Computed values

Within r2SCAN+D3(BJ)-ATM, BaAg2SiSe2Te2 (C2) is found to have a hole mass (harmonic mean over directions) of 0.354 m_e.
rhombohedral RbClF$_{2}$ (R$\bar{3}$m) was studied in r²SCAN, where its computed band gap equals 3.9 eV.
Within r²SCAN, tetragonal Sc$_{3}$Si$_{2}$ (P4/mbm) is found to have a volume of 19 Å³/atom.
Within PET-MAD-S 1.6 (machine-learned potential), trigonal SrTiV$_{2}$O$_{8}$ (P$\bar{3}$m1) (remark: without LO-TO splitting) is found to have a highest zone-center phonon frequency of 957 cm-1.
cubic CaZnAl$_{4}$ (F$\bar{4}$3m) was studied in revTPSS, where its density of states within about 0.2 eV of the Fermi level equals 0.463 states/eV per atom.
Within rMS-RPBEl, TiV2C2 (C2/m) is found to have a density of states within about 0.4 eV of the Fermi level of 0.427 states/eV per atom.
hexagonal ZrLiSi (P$\bar{6}$m2) was studied in HSE06, where its density of states within about 0.2 eV of the Fermi level equals 0.428 states/eV per atom, its mean Fermi velocity equals 3.671 10⁵ m/s, its shear modulus (Hill average) equals 82.25 GPa, its Young's modulus (Hill average) equals 196.4 GPa, its elastic constant C11 equals 212.4 GPa and its elastic constant C12 equals 37.56 GPa.
Within BLYP, tetragonal SrAgPdGe$_{2}$ (I$\bar{4}$m2) is found to have a density of states within about 0.2 eV of the Fermi level of 0.502 states/eV per atom.
Within r²SCAN, trigonal B$_{4}$N$_{3}$As (P3m1) (+2.4% biaxial strain in the (0001) plane) is found to have a volume of 8 Å³/atom.
V4NiGa (Cmmm) was studied in PBEsol, where its density of states within about 0.2 eV of the Fermi level equals 1.512 states/eV per atom, its Drude plasma energy (mean over directions) equals 3.090 eV and its resistivity times mean free path, ρλ (mean over directions) equals 10.36 10⁻¹⁶ Ω m².
Within TM, Ti (Pm-3n) (remark: doubtful) is found to have a volume of 17 Å³/atom. In experiments on Ti (P63/mmc), the volume is 17.66 Å³/atom (diffraction).
Within PET-MAD-S 1.6 (machine-learned potential), tetragonal BaAuIn$_{3}$ (I4mm) is found to have an elastic constant C44 of 30.47 GPa, a Poisson's ratio (Hill average) of 0.315, a longitudinal speed of sound in a polycrystal of 3.184 km/s, a transverse speed of sound in a polycrystal of 1.656 km/s and an elastic Debye temperature of 182.1 K.
Within r²SCAN, rhombohedral Lu$_{3}$InC$_{6}$N$_{12}$ (R3) is found to have a mean electronic relative permittivity of 3.673, a long-wavelength refractive index (mean over directions) of 1.917 and a birefringence (extraordinary less ordinary index) of 0.551.
rhombohedral CaZnSi$_{2}$ (R$\bar{3}$m) (on the lattice of CaZnGa2) was studied in r2SCAN+D3(BJ)+SOC, where its density of states within about 0.2 eV of the Fermi level equals 0.381 states/eV per atom and its mean Fermi velocity equals 6.757 10⁵ m/s.
monoclinic W$_{2}$TiS$_{5}$Te (Cm) was studied in GFN1-xTB (tight binding), where its volume equals 17 Å³/atom.
monoclinic Cu$_{2}$ZnSnSe$_{3}$Te (Cm) (-1.2% biaxial strain in the (001) plane) was studied in TM, where its density of states within about 0.2 eV of the Fermi level equals 0.050 states/eV per atom.
trigonal MoPt$_{2}$Au$_{2}$ (P$\bar{3}$m1) (+2% uniaxial strain along [1-100]) was studied in HSE06, where its density of states within about 0.2 eV of the Fermi level equals 0.571 states/eV per atom, its energy relative to the unstrained cell equals 3.621 meV/atom and its uniaxial stress, positive in tension equals 1.860 GPa.
Ti2HfBi (P4/mmm) (on the lattice of Ti2TaBi) was studied in HSE12s (remark: without LO-TO splitting), where its highest zone-center phonon frequency equals 249 cm-1.
fcc gold (+1.5% uniaxial strain along [001]) was studied in HSE06, where its computed band gap equals 0.0 eV. When unstrained Au (Fm-3m) is measured, the band gap is 0 eV (a metal, no gap).
monoclinic GaAlS$_{2}$Se (Cm) (+0.5% biaxial strain in the (100) plane) was studied in HSE06 (remark: without LO-TO splitting), where its highest zone-center phonon frequency equals 499 cm-1.
tetragonal MgSc$_{3}$Fe$_{2}$ (P4/mmm) was studied in r2SCAN+rVV10 (remark: doubtful: the cells may be in different spin or electronic states, so their differences needn't come from the stated change), where its density of states within about 0.4 eV of the Fermi level equals 0.875 states/eV per atom.
Within PBEsol, Y2OS2 (Ibam) is found to have a volume of 19 Å³/atom. In experiments on Y2OS2 (P21/c), the volume is 19.20 Å³/atom (293 K, diffraction).
trigonal Ca$_{3}$Zn$_{5}$O$_{8}$ (P3m1) was studied in r2SCAN+rVV10, where its formation energy equals -2.1 eV/atom.
Within PBEsol, triclinic BaPd$_{2}$Sn$_{2}$ (P$\bar{1}$) is found to have a volume of 24 Å³/atom.